First-principles data

SevenNet-l3i5 (machine-learned potential) predicts that Hg3S2Se (#156) has a volume of 28.3 Å³/atom.

HSE06@PBE gives an ultrathin sheet of PbO (-1.5% in-plane uniaxial strain perpendicular to the shortest lattice vector) an electron affinity of 1.85 eV.

hybrid DFT (HSE06) gives Ga2AlAs2Sb (#119) (+1% isotropic strain within the (001) plane) a computed band gap of 0.90 eV.

PET-OMat-S (machine-learned potential) predicts that BiScN2 (#12) (remark: without LO-TO splitting) has a highest zone-center phonon of 518 cm-1.

EAM (force field) gives AgCu (#156) (-1.5% isotropic strain within the (11-20) plane) a volume of 14.4 Å³/atom.

MACE-MPA-0 (machine-learned potential) predicts that Cu2GaInO4 (#164) has a lowest optical phonon at the zone centre (negative if imaginary) of 44.70 cm⁻¹.

PET-MAD-S 1.6 (machine-learned potential) predicts that β-Li3PO4 (#31) ((100) biaxial strain, ε∥ = +1.5%, ε⊥ = 0) has an energy relative to the unstrained cell of 2.306 meV/atom and a mean in-plane stress, positive in tension of 2.488 GPa.

DFT (PBE) predicts that Ti2WC3 (I4/mmm) has a density of states within about 0.2 eV of the Fermi level of 0.356 states/eV per atom.

PBE+U predicts that SrCo2Si2O8 (#5) has a volume of 14.7 Å³/atom.

DFT (LDA) predicts that MnFeCo3Ni3 (#166) (+1.6% isotropic strain within the (0001) plane) has a density of states within about 0.2 eV of the Fermi level of 1.325 states/eV per atom, a spin polarisation near the Fermi level of -7.74 % and a largest spin moment on one atom of 2.624 μB.

DFT (PBE) predicts that WMn (#221) (remark: not the ground state) has a density of states within about 0.2 eV of the Fermi level of 1.499 states/eV per atom, a mean Fermi velocity of 2.896 10⁵ m/s, a spin polarisation near the Fermi level of 53.57 % and a largest spin moment on one atom of 0.580 μB.

DFT (PBEsol) predicts that FeCoPdCu (#47) has a density of states within about 0.2 eV of the Fermi level of 0.812 states/eV per atom, a mean Fermi velocity of 3.013 10⁵ m/s, a spin polarisation near the Fermi level of -65.68 % and a largest spin moment on one atom of 2.952 μB.

HSEsol gives GeSnO3 (#38) a computed smallest direct gap of 3.459 eV.

DFT (r2SCAN) gives Ba2PbHfO6 (#225) a lowest optical phonon at the zone centre (negative if imaginary) of -67.11 cm⁻¹.

DFT (PBE) gives TaNbCN (#25) a volume of 11.2 Å³/atom.

DFT (PBEsol) predicts that Pb2CGe (Cm) has a lattice constant a of 13.88 Å, a lattice constant b of 3.622 Å, a lattice constant c of 11.47 Å, a density of 8.732 g/cm³, a mean distance to the nearest neighbour of 2.421 Å and a β of the conventional cell of 98.92 °.

Experimentally, unstrained TiO2 (P42/mnm) has a volume of 10.39 Å³/atom (diffraction). PET-MAD-S 1.6 (machine-learned potential) predicts that rutile (TiO2) (+1.5% isotropic strain within the (001) plane) has a volume of 10.6 Å³/atom.

MACE-MPA-0 (machine-learned potential) predicts that Rb4Cl3Br (#47) has a lowest optical phonon at the zone centre (negative if imaginary) of 28.44 cm⁻¹.

DFT (PBE) gives a sheet of HfZrSeS3O2 (-2% biaxial strain in its plane) a mean distance to the nearest neighbour of 2.117 Å, a height between the outermost atoms of 6.364 Å, a shortest distance from Se to its first shell of neighbours of 1.921 Å and a longest distance from Se to its first shell of neighbours of 1.921 Å.

DFT (r2SCAN) predicts that Zn2As2O7 (C2/m) (+1% uniaxial strain along [010]) has an electron effective mass of 0.30 m_e.

DFT (PBEsol) predicts that WPtNi (#44) (+1.2% shear, axes [001] and [100]) has a mean distance to the nearest neighbour of 2.622 Å, a shortest distance from Pt to its first shell of neighbours of 2.617 Å and a longest distance from Pt to its first shell of neighbours of 2.715 Å.

DFT (PBEsol) predicts that LaSrAlTiO6 (#216) (remark: doubtful) has a hole mass (harmonic mean over directions) of 1.018 m_e.

WC gives an ultrathin sheet of SnSe2 (+2.4% in-plane uniaxial strain perpendicular to the shortest lattice vector) an energy relative to the unstrained cell of 4.151 meV/atom and a uniaxial stress, positive in tension of 1.385 N/m.

DFT (PBEsol) predicts that Ta2W (#69) (-0.75% uniaxial deformation along [100]) has a volume of 16.8 Å³/atom.